Computed values

According to PBEsol, orthorhombic MnFe6Pt in Cmmm (at a pressure of 4.5 GPa) has a total magnetic moment per atom of 2.04 Bohr magnetons per atom.
According to r²SCAN, hexagonal CoCu in P-6m2 has a total magnetic moment per atom of 0.91 Bohr magnetons per atom.
According to PBE, D019 Fe3Sn in P63/mmc (+1% biaxial strain in the (0001) plane) has a total magnetic moment per atom of 1.75 Bohr magnetons per atom. In experiments on Fe3Sn (P63/mmc), the net moment is 1.7 μB/atom (at 2 K, by SQUID magnetometry, on a single crystal).
According to PBE, orthorhombic TiVGe in Pnma has a total magnetic moment per atom of 0.00 Bohr magnetons per atom.
According to LDA, Cs2CrS2 in Ibam has a total magnetic moment per atom of 0.80 Bohr magnetons per atom.
According to mBJ, rhombohedral NiCO3 in R-3c (+1.5% shear, axes [11-20] and [1-100]) has a total magnetic moment per atom of 0.00 Bohr magnetons per atom.
According to PBE, hexagonal Y3NiAlS7 in P63 (remark: not the ground state; doubtful) has a total magnetic moment per atom of 0.00 Bohr magnetons per atom.
At the PBEsol level, Nb3MoO8 in Cmmm (-2% biaxial strain in the (100) plane) shows a total magnetic moment per atom of 0.08 Bohr magnetons per atom.
According to PBE, orthorhombic MnO2 in Pnnm has a total magnetic moment per atom of 0.00 Bohr magnetons per atom.
At the PBEsol level, tetragonal CaCoO2 in P4/mmm shows a total magnetic moment per atom of 0.43 Bohr magnetons per atom.
At the LDA level, orthorhombic Pt7FeNi8 in Fmmm (with the lattice vectors of Mn7FeNi8) shows a total magnetic moment per atom of 0.40 Bohr magnetons per atom.
According to WC, Mn2CoPt in P4/mmm has a total magnetic moment per atom of 2.25 Bohr magnetons per atom.
At the PBE level, Mn3Co2Si3 in Cmcm shows a total magnetic moment per atom of 0.01 Bohr magnetons per atom.
According to PBE, monoclinic RuCo5Ni in Cm (under uniaxial strain of -1.2% in the [010] direction) has a total magnetic moment per atom of 1.23 Bohr magnetons per atom.
According to PBEsol, NdLa in R-3m (-0.75% biaxial strain in the (0001) plane) has a total magnetic moment per atom of 2.02 Bohr magnetons per atom.
At the LDA level, Co2VSi in Fm-3m shows a total magnetic moment per atom of 0.48 Bohr magnetons per atom.